First-principles data

Task: estimate the r2SCAN result for Ca2RhPt3 (#166).
Answer: average volume per atom 18.3 Å³/atom

Q: What does r2SCAN give for Pb4SeTe3 (#123) (-3% biaxial strain in the (110) plane)?
A: The average volume per atom is 31.7 Å³/atom.

Task: estimate the PBEsol result for BaCaAg2As2 (#164).
Answer: average volume per atom 23.9 Å³/atom

Q: What does r2SCAN give for LiTaN2 (R-3m)?
A: The average volume per atom is 10.4 Å³/atom.

Q: What does PBEsol give for CrAu2Pd (#123)?
A: The average volume per atom is 15.6 Å³/atom.

Task: estimate the Stillinger-Weber (force field) result for CdZn3Se2STe (#8).
Answer: average volume per atom 24.7 Å³/atom

Q: What does HSE06 give for NiGeO3 (#148)?
A: The average volume per atom is 9.6 Å³/atom.

Task: estimate the EAM (force field) result for TiMo5 (#123).
Answer: average volume per atom 15.8 Å³/atom

Q: What does HSEsol give for YScCd (#107)?
A: The average volume per atom is 25.2 Å³/atom.

Q: What does r2SCAN+D3(BJ)-ATM+SOC give for BiTeF (#156) (+1.6% uniaxial strain along [11-20])?
A: The average volume per atom is 25.2 Å³/atom.

Q: What does PET-MAD-S 1.6 (machine-learned potential) give for TiRh5 (#65) (at 15 GPa)?
A: The average volume per atom is 13.1 Å³/atom.

Q: What does LDA give for ruthenium oxide (#136)?
A: The average volume per atom is 10.1 Å³/atom.
As measured, it has a volume of 10.46 Å³/atom (diffraction).

Q: What does PBEsol give for ZrV2N3 (#155)?
A: The average volume per atom is 9.5 Å³/atom.

Task: estimate the MACE-MPA-0 (machine-learned potential) result for LaPtSbO6 (#149).
Answer: average volume per atom 14.3 Å³/atom

Q: What does r2SCAN give for AgRhSe2 (#160)?
A: The average volume per atom is 19.6 Å³/atom.

Q: What does PBEsol give for Co5AlIn2 (I4/mmm)?
A: The average volume per atom is 12.9 Å³/atom.

Task: estimate the LDA result for InAlS3 (#160) (+2.25% biaxial strain in the (0001) plane).
Answer: average volume per atom 21.4 Å³/atom

Task: estimate the r2SCAN result for V3SnC2 (#194).
Answer: average volume per atom 11.8 Å³/atom

Task: estimate the LDA result for Ga2Al5P4Sb3 (#160).
Answer: average volume per atom 23.3 Å³/atom

Task: estimate the r2SCAN+rVV10 result for SnGeS2 (#6).
Answer: average volume per atom 23.2 Å³/atom

Q: What does MACE-MPA-0 (machine-learned potential) give for CoNiIr4 (#123)?
A: The average volume per atom is 13.5 Å³/atom.

Task: estimate the PBEsol result for MgInGa4O8 (F-43m).
Answer: average volume per atom 11.2 Å³/atom

Q: What does PBEsol give for TiRu5Si4 (#123)?
A: The average volume per atom is 12.7 Å³/atom.

Q: What does LAK give for Pt3AuAl8 (#221)?
A: The average volume per atom is 17.6 Å³/atom.